Formula  Symmetry  System  Functional  Remark  Result  experimental value
CoAuSi2As2  R3m  -  DFT (PBE)  -  calculated energy band gap 0.00 eV  -
Ga<sub>3</sub>P<sub>2</sub>As  P3m1, no. 156  lattice parameters set to In<sub>3</sub>P<sub>2</sub>As values  MACE-MPA-0 (machine-learned potential)  -  c<sub>44</sub> 25.61 GPa; ν<sub>VRH</sub> -0.021; longitudinal wave velocity of the polycrystalline aggregate 3.934 km s⁻¹; polycrystalline transverse sound velocity 2.809 km s⁻¹; Debye temperature derived from elastic moduli 299.5 K  -
Pt<sub>2</sub>Hg<sub>2</sub>O<sub>7</sub>  Fd-3m, no. 227  +1% [001] uniaxial strain  DFT (PBE)  -  average volume per atom 12.6 Å^3/atom  -
Ba<sub>2</sub>MgCl<sub>4</sub>I<sub>2</sub>  I4/mmm, no. 139  -  DFT (PBEsol)  -  unit-cell parameter a 7.937 Å; c lattice constant 10.35 Å; mass per unit volume 3.538 g/cm³; mean nearest-neighbor separation 2.671 Å; shortest Mg–neighbor distance in the first coordination shell 2.399 Å; maximum distance from Mg to its first-shell neighbors 2.399 Å  -
Cd<sub>2</sub>In<sub>2</sub>O<sub>5</sub>  -  freestanding sheet  HSE06@PBE  -  electron affinity (EA) 6.84 eV  -
Mg<sub>2</sub>HgSe<sub>2</sub>S  Cmc2<sub>1</sub>, no. 36  -  r2SCAN meta-GGA  -  electron band mass 0.22 m_0  -
WO<sub>2</sub>  P2<sub>1</sub>/c, no. 14  -  DFT (PBEsol)  -  average volume per atom 9.9 Å^3/atom  volume 11.09 Å³/atom (diffraction)
MoTaS<sub>4</sub>  P-6m2, no. 187  -  r²SCAN+D3(BJ)  -  c<sub>33</sub> 56.23 GPa; c<sub>44</sub> 11.81 GPa; ν<sub>VRH</sub> 0.252  -
O3-type NaCrS<sub>2</sub>  -  -  DFT (PBE)  -  average volume per atom 18.2 Å^3/atom  volume 17.67 Å³/atom (4 K, diffraction)
WMo<sub>7</sub>N<sub>8</sub>  P3m1, no. 156  -  DFT (PBE)  -  unit-cell parameter a 5.752 Å; c lattice constant 5.674 Å; mass per unit volume 9.884 g/cm³; mean nearest-neighbor separation 2.150 Å  -
PbSi<sub>3</sub>C<sub>3</sub>Sn  P3m1, no. 156  lattice parameters set to GeSi<sub>3</sub>C<sub>3</sub>Sn values  DFT (PBE)  -  mean nearest-neighbor separation 1.998 Å; average nearest-neighbor distance at the 4-coordinate Pb site 2.644 Å  -
Ba<sub>3</sub>ZrTi<sub>2</sub>O<sub>9</sub>  Pmm2, no. 25  under biaxial strain of +3.6% in the (001) plane  rigid-ion Morse (force field)  doubtful  average volume per atom 14.2 Å^3/atom  -